DFT results

NaBaTeF (space group P4/nmm); HSE06; calculated least direct gap: 3.55 eV
SrY2O4 (space group Pnma); HSE06; calculated least direct gap: 5.31 eV; vs experiment: band gap = 6.1 eV (vacuum-ultraviolet reflectance)
Sm2(CN2)3 (space group R-3c); HSE06 (remark: 4f levels left out); calculated least direct gap: 5.11 eV; calculated band gap with spin-orbit coupling: 4.98 eV
Ag₂BeSiTe₄ (space group I4̄); r²SCANh; calculated least direct gap: 1.95 eV; calculated band gap with spin-orbit coupling: 1.63 eV; density: 5.66 g/cm³; energy above competing phases: -3 meV/atom
Ca₂BiO₂(AsO₄) (space group Cmc2₁); HSE06; calculated least direct gap: 4.58 eV
Ba₃Sr₄O₇ (space group Immm); HSE06; calculated least direct gap: 3.86 eV
Ca2Nb2O7 (space group Fd-3m); HSE06; calculated least direct gap: 3.05 eV; calculated band gap with spin-orbit coupling: 3.04 eV; density: 4.45 g/cm³; energy above competing phases: 39 meV/atom; vs experiment: Ca2Nb2O7 (P21): density = 4.39 g/cm³; Ca2Nb2O7 (phase not stated): band gap = 4.3 eV (powder)
Ge2Te3 (space group C2); HSE06; calculated least direct gap: 1.49 eV
CeSiO₄ (space group I4₁/amd); r²SCAN0; calculated least direct gap: 4.49 eV; density: 5.19 g/cm³; energy above competing phases: 10 meV/atom
CsAgThS3 (space group Cmcm); HSE06; calculated least direct gap: 3.35 eV
β-Li₂TiO₃; HSE06; calculated least direct gap: 5.04 eV; density: 3.46 g/cm³; energy above competing phases: -49 meV/atom; vs experiment: density = 3.46 g/cm³
Al2Te3 (space group Cc); HSE06; calculated least direct gap: 2.26 eV; vs experiment: Al2Te3 (wurtzite, P63mc): optical gap = 2.2 eV (300 K)
BaSr2UN4 (space group Fmm2); HSE06; calculated least direct gap: 2.37 eV
Sr₂Sn (space group Pnma); HSE06; calculated least direct gap: 0.58 eV; calculated band gap with spin-orbit coupling: 0.55 eV; density: 4.23 g/cm³; energy above competing phases: -60 meV/atom; vs experiment: density = 4.29 g/cm³ (NiSiTi type, X-ray diffraction)
ilmenite-type CaSnO₃; r²SCANh; calculated least direct gap: 5.02 eV; calculated band gap with spin-orbit coupling: 4.72 eV; density: 5.18 g/cm³; energy above competing phases: 16 meV/atom; vs experiment: band gap = 4.4 eV (powder, optical absorption); CaSnO3 (perovskite type, Pnma): density = 5.572 g/cm³ (X-ray cell volume)
Mg2ZnAs2 (space group P3m1); HSE06; calculated least direct gap: 1.43 eV; calculated band gap with spin-orbit coupling: 1.06 eV
HgAsO₃ (space group P3̄1m); HSE06; calculated least direct gap: 2.92 eV
Mg3Se2S (space group Cc); HSE06; calculated least direct gap: 3.85 eV
Ag₂SnTeS₂ (space group Cmc2₁); HSE06+D3; calculated least direct gap: 1.23 eV; calculated band gap with spin-orbit coupling: 1.17 eV; density: 5.59 g/cm³; energy above competing phases: 104 meV/atom
MgBr₂ (space group Ibam); HSE06+D3; calculated least direct gap: 5.35 eV; density: 3.34 g/cm³; energy above competing phases: 142 meV/atom; vs experiment: MgBr2 (P-3m1): band gap = 8.2 eV, density = 3720 kg/m³ (298 K)
orthorhombic LaBO₃; HSE06+D3; calculated least direct gap: 6.84 eV; density: 5.46 g/cm³; energy above competing phases: -53 meV/atom; vs experiment: LaBO3 (high-temperature monoclinic, P21/m): density = 5.12 g/cm³ (X-ray density)
ScV₃O₉ (space group C2/c); r²SCAN+U; calculated least direct gap: 3.05 eV
Sc2Sn2O7 (space group Pmmn); HSE06; calculated least direct gap: 2.83 eV; calculated band gap with spin-orbit coupling: 2.83 eV
rock-salt PbPo; HSE06; calculated least direct gap: 0.65 eV; calculated band gap with spin-orbit coupling: 0.00 eV